Cd2Sn2GeO8 [C2/m] was studied in PBEsol, where its volume equals 13.7 Å³ per atom.

beta-quartz silica (+2% biaxial strain in the (10-10) plane) was studied in r2SCAN, where its calculated smallest direct gap equals 6.310 eV. Measurements on unstrained SiO2 (P42/mnm) find an optical gap of 8.75 eV (single crystal, 290 K, optical absorption threshold).

Within PBE, NiAl2B6 [R-3m] is found to have an energy of formation of -0.01 eV per atom.

KAgBr2 [P-3m1] was studied in PBE+D3(BJ), where its calculated band gap equals 2.14 eV.

InGaAlP3 [Cm] (at 2 GPa) was studied in MACE-MPA-0 (machine-learned potential), where its volume equals 22.1 Å³ per atom.

Within PBEsol, a two-dimensional (2D) nanosheet of Sn4S5Se3 (+2.4% biaxial strain in its plane) (remark: doubtful) is found to have an electron affinity of 5.31 eV.

rock-salt cadmium telluride [Fm-3m] (+1% biaxial strain in the (001) plane) was studied in PBE, where its mean Fermi velocity equals 4.842 10⁵ m/s, its energy relative to the unstrained cell equals 1.582 meV/atom and its mean in-plane stress, positive in tension equals 0.857 GPa.

β-tellurium trioxide (+3.38% shear strain between [0001] and [11-20]) was studied in r2SCAN, where its energy relative to the unstrained cell equals 7.558 meV/atom and its shear stress equals 6.207 GPa.

Within SevenNet-l3i5 (machine-learned potential), rock-salt lanthanum nitride is found to have a volume of 18.7 Å³ per atom. In the lab, it shows a volume of 18.30 Å³/atom (diffraction).

Within PBE, TiGeO4 [F-43m] is found to have an energy of formation of -2.33 eV per atom.

InGa2PAs2 [Imm2] was studied in PET-OMAD-S (machine-learned potential), where its shear modulus (Hill average) equals 32.43 GPa, its Young's modulus (Hill average) equals 83.09 GPa, its Poisson's ratio (Hill average) equals 0.281, its Vickers hardness (empirical estimate) equals 4.898 GPa, its longitudinal speed of sound in a polycrystal equals 4.559 km/s and its transverse speed of sound in a polycrystal equals 2.517 km/s.

HfGeO4 [Cmmm] was studied in LDA, where its calculated smallest direct gap equals 1.529 eV.

Within AM05+SOC, Pb2SbBr [P4/mmm] (on the lattice of Pb2SbCl) (remark: doubtful) is found to have a mean Fermi velocity of 4.982 10⁵ m/s.

wurtzite gallium arsenide [P63mc] was studied in LDA, where its volume equals 22.2 Å³ per atom. In the lab, GaAs (F-43m) shows a volume of 22.59 Å³/atom (diffraction).

RhCu2Al6 [C2/m] (-2% uniaxial strain along [100]) was studied in PBE, where its lattice constant a equals 8.015 Å, its lattice constant b equals 6.008 Å, its lattice constant c equals 6.599 Å, its density equals 4.382 g/cm³, its mean distance to the nearest neighbour equals 2.504 Å and its shortest distance from Al to its first shell of neighbours equals 2.504 Å.

Within SCAN, In6N5P [P3m1] is found to have a density of states within about 0.4 eV of the Fermi level of 0.056 states/eV per atom.

titanyl bromide (TiOBr2) [P4/mmm] was studied in HSE06, where its calculated band gap equals 1.49 eV.

BaZrGe2O7 [Imma] was studied in PBEsol, where its energy of formation equals -2.35 eV per atom.

Within LAK, TaNbRu2 [P4/mmm] is found to have a volume of 16.6 Å³ per atom.

Ru3AuAlB7 [Pm] (+1% biaxial strain in the (001) plane) was studied in PBE, where its calculated band gap equals 0.00 eV.

Within LDA, InB3N4 [Imm2] (at 3 GPa) is found to have a calculated smallest direct gap of 1.058 eV.

Within PET-MAD-S 1.6 (machine-learned potential), La2LuAl3O9 [Cmmm] (at 5 GPa) is found to have a volume of 10.2 Å³ per atom.

Within vdW-DF-C09, MgCd2ZnS4 [Cm] is found to have a volume of 23.2 Å³ per atom.

A two-dimensional (2D) nanosheet of Cr3Se4 was studied in PW91, where its net moment equals 1.43 μB per atom.

LiInHf2O6 [Pmm2] (at 3 GPa) was studied in PBEsol (remark: doubtful), where its hole mass (harmonic mean over directions) equals 2.696 m_e.

Within r2SCAN, RbAgIn2Br8 [P-1] (remark: doubtful) is found to have a hole mass (harmonic mean over directions) of 1.769 m_e.

Within PBEsol, ZrTiPd2Sn2 [P-4m2] (at 6 GPa) is found to have a volume of 19.3 Å³ per atom.

NiPd [P63/mmc] was studied in MACE-MPA-0 (machine-learned potential), where its elastic constant C44 equals 66.98 GPa, its Poisson's ratio (Hill average) equals 0.319, its longitudinal speed of sound in a polycrystal equals 5.102 km/s, its transverse speed of sound in a polycrystal equals 2.632 km/s and its elastic Debye temperature equals 369.4 K.

Sn3GeSi2N8 [Pm] was studied in PBE+D3, where its calculated smallest direct gap equals 1.318 eV.

TiIr3O8 [Cmmm] (+1% uniaxial strain along [001]) was studied in SevenNet-0 (machine-learned potential), where its energy relative to the unstrained cell equals 0.688 meV/atom and its uniaxial stress, positive in tension equals 2.014 GPa.

Within PBE, carbon dioxide (CO2) [C2221] is found to have an energy of formation of -0.77 eV per atom.

Within PBE+D3(BJ), HfSSe [P2/m] (+1% uniaxial strain along [001]) is found to have a lowest optical phonon at the zone centre (negative if imaginary) of 57.00 cm⁻¹.